Within r2SCAN+rVV10, WSe3 (space group P21/m) is found to have a cell parameter a of 3.325 Å, a unit-cell parameter b of 7.848 Å, a c lattice constant of 6.551 Å, a ρ of 8.450 g/cm3, a ⟨dNN⟩ of 2.579 Å and an average distance from Se to its 2 nearest neighbors of 2.594 Å.
In experiments on FeSi2 (Cmce), a = 9.863, b = 7.791, c = 7.833 Å (diffraction, on the paper's own axes). Within hybrid DFT (HSE06), FeSi2 (space group Cmce) is found to have a cell parameter a of 9.779 Å, a unit-cell parameter b of 7.651 Å and a c lattice constant of 7.727 Å.
Within DFT (r2SCAN), MgZrPd2 (space group Fm-3m, no. 225) is found to have a cell parameter a of 6.519 Å, a ρ of 7.875 g/cm3, a ⟨dNN⟩ of 2.823 Å and a separation of the closest pair of atoms of 2.823 Å.
Y6RuIn2 (space group P31m, no. 157) was studied in DFT (r2SCAN), where its cell parameter a equals 8.556 Å and its c lattice constant equals 3.954 Å.
Zr4ZnInC2 (space group P-6m2, no. 187) was studied in DFT (r2SCAN), where its cell parameter a equals 3.337 Å and its c lattice constant equals 14.73 Å.
TaW5Mo3 (space group P-1, no. 2) was studied in DFT (r2SCAN), where its cell parameter a equals 5.265 Å, its unit-cell parameter b equals 7.095 Å and its c lattice constant equals 8.260 Å.
In experiments on BP (zincblende, F-43m), the density is 2.94 g/cm³. wurtzite BP was studied in hybrid DFT (HSE06), where its cell parameter a equals 3.179 Å, its c lattice constant equals 5.272 Å, its ρ equals 3.007 g/cm3, its ⟨dNN⟩ equals 1.951 Å and its average distance from P to its 4 nearest neighbors equals 1.957 Å.
The point defect S_{P} (site 2 of 4) in In6GaP7 (space group P1, no. 1) (1 in 14) was studied in DFT (r2SCAN), where its cell parameter a equals 5.872 Å, its unit-cell parameter b equals 7.202 Å, its c lattice constant equals 9.292 Å, its average bond length at the dopant site (4 nearest neighbors) equals 2.609 Å and its relative change in volume per atom equals 1.331 %.
Within DFT (r2SCAN), the point defect As_{Te} in Cu2HgGeSe2Te2 (space group C2, no. 5) (1 in 8) is found to have a cell parameter a of 12.91 Å, a unit-cell parameter b of 5.947 Å, a c lattice constant of 5.950 Å, an average bond length at the dopant site (4 nearest neighbors) of 2.429 Å and a relative change in volume per atom of -1.621 %.
HfTaPd6 (space group P6_3/mmc, no. 194) was studied in DFT (r2SCAN), where its cell parameter a equals 5.562 Å and its c lattice constant equals 9.251 Å.
Within DFT-PBEsol, an isolated sheet of CoFCl is found to have a cell parameter a of 3.298 Å, a unit-cell parameter b of 5.066 Å and a distance between the outermost atomic planes of 3.120 Å.
Within DFT (r2SCAN), the point defect Zn_{Ga} in Ti5Ga2C3 (space group R-3m, no. 166) (1 in 8) is found to have a cell parameter a of 3.073 Å, a c lattice constant of 47.50 Å, an average bond length at the dopant site (12 nearest neighbors) of 2.952 Å and a relative change in volume per atom of 0.087 %.
Within DFT-PBEsol, the point defect Pt_{Cu} in CuIn5 (space group I4/mcm, no. 140) (1 in 4) is found to have a cell parameter a of 7.031 Å, a c lattice constant of 11.07 Å, an average bond length at the dopant site (10 nearest neighbors) of 2.897 Å and a relative change in volume per atom of 0.011 %.
Within DFT (r2SCAN), the point defect Ag_{Zn} (site 1 of 3) in ZnSe (space group R3m, no. 160) (1 in 12) is found to have a cell parameter a of 4.002 Å, a c lattice constant of 29.84 Å, an average bond length at the dopant site (4 nearest neighbors) of 2.575 Å and a relative change in volume per atom of 1.086 %.
In experiments on La5Sb3 (P63/mcm), a = 9.42, c = 6.62 Å (D8_8). La5Sb3 (space group P6_3/mcm, no. 193) was studied in DFT-PBEsol, where its cell parameter a equals 9.450 Å and its c lattice constant equals 6.530 Å.
Within DFT (r2SCAN), Pt2Pd2Ni5 (space group C2/m, no. 12) is found to have a cell parameter a of 11.02 Å, a unit-cell parameter b of 3.756 Å, a c lattice constant of 5.847 Å, a ρ of 12.98 g/cm3, a ⟨dNN⟩ of 2.518 Å and an angle β between the conventional lattice vectors a and c of 108.5 deg.
Within DFT (r2SCAN), Ru3Rh4Co7 (space group P3m1) is found to have a cell parameter a of 2.630 Å and a c lattice constant of 28.95 Å.
Within DFT (r2SCAN), Y2SnTe4 (space group C2/m) is found to have a cell parameter a of 16.53 Å, a unit-cell parameter b of 4.410 Å, a c lattice constant of 7.652 Å, a ρ of 5.338 g/cm3, a ⟨dNN⟩ of 3.070 Å and an angle β between the conventional lattice vectors a and c of 115.8 deg.
In the lab, ScNi2 (Fd-3m) shows a = 6.926 Å (C15 Cu2Mg type). ScNi2 (space group Fd-3m, no. 227) was studied in DFT (r2SCAN), where its cell parameter a equals 6.848 Å.
Na2LiCoH6 (space group P-3m1, no. 164) was studied in hybrid DFT (HSE06), where its cell parameter a equals 5.050 Å, its c lattice constant equals 4.748 Å, its ρ equals 1.867 g/cm3, its ⟨dNN⟩ equals 1.741 Å and its separation of the closest pair of atoms equals 1.546 Å.
Within DFT-PBEsol, ZrCo6Si6 (space group P6/mmm) is found to have a cell parameter a of 4.849 Å, a c lattice constant of 7.473 Å, a ρ of 6.692 g/cm3, a ⟨dNN⟩ of 2.350 Å and a separation of the closest pair of atoms of 2.329 Å.
The point defect B_{C} (next to 3 Ta and 3 Zr) in Zr2TaC2N (space group P3m1, no. 156) (1 in 8) was studied in DFT (r2SCAN), where its cell parameter a equals 3.257 Å, its c lattice constant equals 7.980 Å, its average bond length at the dopant site (6 nearest neighbors) equals 2.290 Å and its relative change in volume per atom equals 0.869 %.
Within DFT (r2SCAN), Cl substituting for S in Cu2GaAlS4 (space group I-42m) (1 in 16) is found to have a cell parameter a of 5.298 Å, a c lattice constant of 10.72 Å, an average bond length at the dopant site (4 nearest neighbors) of 2.581 Å and a relative change in volume per atom of 2.054 %.
Within hybrid DFT (HSE06), MgCdZn2O4 (space group I-4m2) is found to have a cell parameter a of 4.425 Å, a c lattice constant of 8.669 Å, a ρ of 6.485 g/cm3, a ⟨dNN⟩ of 2.116 Å and a separation of the closest pair of atoms of 2.029 Å.
Co2AuTe4 (space group I4_1/amd, no. 141) was studied in DFT (r2SCAN), where its cell parameter a equals 7.720 Å and its c lattice constant equals 10.91 Å.
Within DFT (r2SCAN), the point defect Ge_{C} (site 1 of 2) in Ta4InC3 (space group P6_3/mmc, no. 194) (5.56% Ge) is found to have a cell parameter a of 3.175 Å, a c lattice constant of 25.02 Å, an average bond length at the dopant site (6 nearest neighbors) of 2.457 Å and a relative change in volume per atom of 2.168 %.
The point defect Ba_{Ta} in Ta2N (space group P-31m, no. 162) (1 in 18) was studied in DFT (r2SCAN), where its cell parameter a equals 5.360 Å, its c lattice constant equals 5.004 Å, its average bond length at the dopant site (3 nearest neighbors) equals 2.461 Å and its relative change in volume per atom equals 4.142 %.
Within hybrid DFT (HSE06), the point defect Fe_{Zn} (site 1 of 3) in α-Zn3BPO7 (1 in 12) is found to have a cell parameter a of 9.769 Å, a unit-cell parameter b of 12.86 Å, a c lattice constant of 4.930 Å, an average bond length at the dopant site (5 nearest neighbors) of 2.097 Å and a relative change in volume per atom of 0.300 %.
The point defect Pt_{Ir} in FeIr3 (space group Pm-3m, no. 221) (8.33% Pt) was studied in DFT-PBEsol, where its cell parameter a equals 3.784 Å, its average bond length at the dopant site (12 nearest neighbors) equals 2.693 Å and its relative change in volume per atom equals 3.040 %.
GdNi2O4 (space group I4_1/a, no. 88) was studied in DFT-PBEsol, where its cell parameter a equals 5.572 Å and its c lattice constant equals 9.516 Å.
Zr substituting for V (15-fold site) in V6Cr7 (space group R-3m) (1 in 24) was studied in DFT (r2SCAN), where its cell parameter a equals 4.704 Å, its c lattice constant equals 25.85 Å, its average bond length at the dopant site (15 nearest neighbors) equals 2.880 Å and its relative change in volume per atom equals 1.280 %.
A (001) slab of Hf2Zn3 (about 8 Å thick) was studied in DFT-PBEsol, where its cell parameter a equals 3.152 Å, its unit-cell parameter b equals 25.54 Å, its ⟨dNN⟩ equals 2.628 Å and its distance between the outermost atomic planes equals 6.614 Å.